Calculated properties

crystal, space group, functional, remark, result, observed
CuCd(AsO4)(OH), Pnma, r²SCAN, -, ∂Eg/∂p -28.8 meV/GPa; computed slope of Eg versus the natural logarithm of volume 2.82 eV; computed aV (lowest direct gap) 2.82 eV; logarithmic derivative of the magnetic moment with respect to volume 0.10; bulk modulus 98.1 GPa, -
monoclinic cesium vanadium oxide CsV2O5, P2_1/c, r²SCAN+U, -, ∂Eg/∂p -25.7 meV/GPa; computed slope of Eg versus the natural logarithm of volume 0.59 eV; computed aV (lowest direct gap) 0.60 eV; logarithmic derivative of the magnetic moment with respect to volume 0.01; bulk modulus 23.2 GPa, -
K3NaMo2O8, P-3m1, r²SCAN, -, ∂Eg/∂p -15.6 meV/GPa; computed slope of Eg versus the natural logarithm of volume 0.49 eV; computed aV (lowest direct gap) 0.29 eV; bulk modulus 31.4 GPa, -
monoclinic magnesium zirconium titanium nitride Mg2ZrTiN4, P2/m, r²SCAN, -, ∂Eg/∂p -4.5 meV/GPa; computed slope of Eg versus the natural logarithm of volume 0.90 eV; computed aV (lowest direct gap) 0.90 eV; bulk modulus 200 GPa, -
orthorhombic La2GeTaN5, Cmc2_1, r²SCAN, -, ∂Eg/∂p -10.8 meV/GPa; computed slope of Eg versus the natural logarithm of volume 1.65 eV; computed aV (lowest direct gap) 0.71 eV; bulk modulus 153 GPa, -
monoclinic SrTiSiO5, C2/c, r²SCAN, -, ∂Eg/∂p 28.2 meV/GPa; computed slope of Eg versus the natural logarithm of volume -3.86 eV; computed aV (lowest direct gap) -4.44 eV; bulk modulus 137 GPa, -
cubic Tb2O3, -, r²SCAN, 4f levels left out, ∂Eg/∂p 25.8 meV/GPa; computed slope of Eg versus the natural logarithm of volume -3.93 eV; computed aV (lowest direct gap) -4.16 eV; bulk modulus 153 GPa, "bulk modulus 148 GPa (C-type cubic bixbyite, powder, 300 K, high-pressure XRD)"
triclinic C10H14Cd2Cl4CuN4O8, P-1, r²SCAN+rVV10, -, ∂Eg/∂p -75.7 meV/GPa; computed slope of Eg versus the natural logarithm of volume 1.34 eV; computed aV (lowest direct gap) 1.33 eV; bulk modulus 17.7 GPa, -
monoclinic KCu2H3Se2O10, C2/m, r²SCAN, -, ∂Eg/∂p -14.4 meV/GPa; computed slope of Eg versus the natural logarithm of volume 0.74 eV; computed aV (lowest direct gap) 0.63 eV; logarithmic derivative of the magnetic moment with respect to volume 0.00; bulk modulus 51.3 GPa, -
trigonal barium aluminum lead hydride BaAlPbH, P3m1, r²SCAN+rVV10, -, ∂Eg/∂p 110 meV/GPa; computed slope of Eg versus the natural logarithm of volume -4.32 eV; computed aV (lowest direct gap) -4.32 eV; bulk modulus 39.1 GPa, -
PbMg2Cl6, P-31m, r²SCAN+rVV10, -, ∂Eg/∂p 25.6 meV/GPa; computed slope of Eg versus the natural logarithm of volume -1.03 eV; computed aV (lowest direct gap) -1.69 eV; bulk modulus 40.3 GPa, -
Na2Ir(OH)6, P-1, r²SCAN+rVV10, -, ∂Eg/∂p -21.4 meV/GPa; computed slope of Eg versus the natural logarithm of volume 0.79 eV; computed aV (lowest direct gap) 0.55 eV; logarithmic derivative of the magnetic moment with respect to volume 0.07; bulk modulus 36.8 GPa, -
rhombohedral Cd2P2Se6, R-3, r²SCAN+rVV10, -, ∂Eg/∂p 76.2 meV/GPa; computed slope of Eg versus the natural logarithm of volume -1.78 eV; computed aV (lowest direct gap) -1.10 eV; bulk modulus 23.3 GPa, -
BaMnGe2S6, C2/c, r²SCAN, -, ∂Eg/∂p -2.7 meV/GPa; computed slope of Eg versus the natural logarithm of volume 0.13 eV; computed aV (lowest direct gap) -0.31 eV; logarithmic derivative of the magnetic moment with respect to volume 0.10; bulk modulus 46.4 GPa, -
monoclinic cadmium iron bromide CdFe2Br8, C2/m, r²SCAN+U+rVV10, -, ∂Eg/∂p -147 meV/GPa; computed slope of Eg versus the natural logarithm of volume 1.65 eV; computed aV (lowest direct gap) 1.45 eV; logarithmic derivative of the magnetic moment with respect to volume 0.05; bulk modulus 11.2 GPa, -
monoclinic C10H18N2O6Zn2, P2_1/c, r²SCAN+rVV10, -, ∂Eg/∂p 106 meV/GPa; computed slope of Eg versus the natural logarithm of volume -2.91 eV; computed aV (lowest direct gap) -2.91 eV; bulk modulus 27.5 GPa, -
triclinic C20H18N2O6, P-1, r²SCAN+rVV10, -, ∂Eg/∂p -60.0 meV/GPa; computed slope of Eg versus the natural logarithm of volume 0.79 eV; computed aV (lowest direct gap) 0.33 eV; bulk modulus 13.2 GPa, -
beta-Cr2P2O7, -, r²SCAN+U, -, ∂Eg/∂p -78.0 meV/GPa; computed slope of Eg versus the natural logarithm of volume 6.05 eV; computed aV (lowest direct gap) 5.53 eV; logarithmic derivative of the magnetic moment with respect to volume 0.08; bulk modulus 77.6 GPa, -
orthorhombic calcium aluminum chromium oxide Ca2AlCrO5, Ima2, r²SCAN+U, -, ∂Eg/∂p 7.9 meV/GPa; computed slope of Eg versus the natural logarithm of volume -1.17 eV; computed aV (lowest direct gap) -2.02 eV; logarithmic derivative of the magnetic moment with respect to volume 0.19; bulk modulus 148 GPa, -
monoclinic C8H6CdClN3O3S, P2_1, r²SCAN+rVV10, -, ∂Eg/∂p -48.3 meV/GPa; computed slope of Eg versus the natural logarithm of volume 1.18 eV; computed aV (lowest direct gap) 1.00 eV; bulk modulus 24.4 GPa, -
orthorhombic Ge4Se9, Pca2_1, r²SCAN+rVV10, -, ∂Eg/∂p -109 meV/GPa; computed slope of Eg versus the natural logarithm of volume 1.31 eV; computed aV (lowest direct gap) 1.31 eV; bulk modulus 12.0 GPa, -
orthorhombic Ag2Zr(SeO3)2F2, Cmce, r²SCAN, -, ∂Eg/∂p -84.4 meV/GPa; computed slope of Eg versus the natural logarithm of volume 3.82 eV; computed aV (lowest direct gap) 3.82 eV; bulk modulus 45.3 GPa, -
monoclinic Zn2(O2)F4, C2/m, r²SCAN+rVV10, -, ∂Eg/∂p 145 meV/GPa; computed slope of Eg versus the natural logarithm of volume -3.55 eV; computed aV (lowest direct gap) -1.99 eV; logarithmic derivative of the magnetic moment with respect to volume -0.01; bulk modulus 24.5 GPa, -
hexagonal potassium cobalt sulfide K6CoS4, P6_3mc, r²SCAN+rVV10, -, ∂Eg/∂p 41.9 meV/GPa; computed slope of Eg versus the natural logarithm of volume -1.12 eV; computed aV (lowest direct gap) -1.15 eV; logarithmic derivative of the magnetic moment with respect to volume 0.02; bulk modulus 26.7 GPa, -
double perovskite Ca2ScNbO6, -, r²SCAN, -, ∂Eg/∂p 10.6 meV/GPa; computed slope of Eg versus the natural logarithm of volume -1.77 eV; computed aV (lowest direct gap) -1.77 eV; bulk modulus 166 GPa, -
orthorhombic strontium aluminum ruthenium oxide Sr4AlRuO8, Cmmm, r²SCAN, -, ∂Eg/∂p -0.2 meV/GPa; computed slope of Eg versus the natural logarithm of volume 0.03 eV; computed aV (lowest direct gap) -0.11 eV; logarithmic derivative of the magnetic moment with respect to volume 0.15; bulk modulus 134 GPa, -
triclinic CuTi3Sn2(PO4)6, P1, r²SCAN+U, -, ∂Eg/∂p 5.6 meV/GPa; computed slope of Eg versus the natural logarithm of volume -0.28 eV; computed aV (lowest direct gap) -0.35 eV; bulk modulus 49.8 GPa, -
monoclinic yttrium aluminum selenide YAlSe3, Pm, r²SCAN+rVV10, -, ∂Eg/∂p -74.3 meV/GPa; computed slope of Eg versus the natural logarithm of volume 1.63 eV; computed aV (lowest direct gap) 1.18 eV; bulk modulus 22.0 GPa, -
rhombohedral Y2(CN2)3, R-3c, r²SCAN, -, ∂Eg/∂p 12.9 meV/GPa; computed slope of Eg versus the natural logarithm of volume -0.87 eV; computed aV (lowest direct gap) -1.73 eV; bulk modulus 67.1 GPa, -
AgZnNi2F8, C2/m, r²SCAN+U, -, ∂Eg/∂p -12.5 meV/GPa; computed slope of Eg versus the natural logarithm of volume 1.34 eV; computed aV (lowest direct gap) 2.02 eV; logarithmic derivative of the magnetic moment with respect to volume 0.08; bulk modulus 107 GPa, -
monoclinic C9H17NO6, P2_1, r²SCAN+rVV10, -, ∂Eg/∂p -56.1 meV/GPa; computed slope of Eg versus the natural logarithm of volume 1.12 eV; computed aV (lowest direct gap) 1.14 eV; bulk modulus 20.0 GPa, -
MgSnF6, Fm-3m, r²SCAN, -, ∂Eg/∂p 75.7 meV/GPa; computed slope of Eg versus the natural logarithm of volume -6.21 eV; computed aV (lowest direct gap) -6.21 eV; bulk modulus 82.1 GPa, -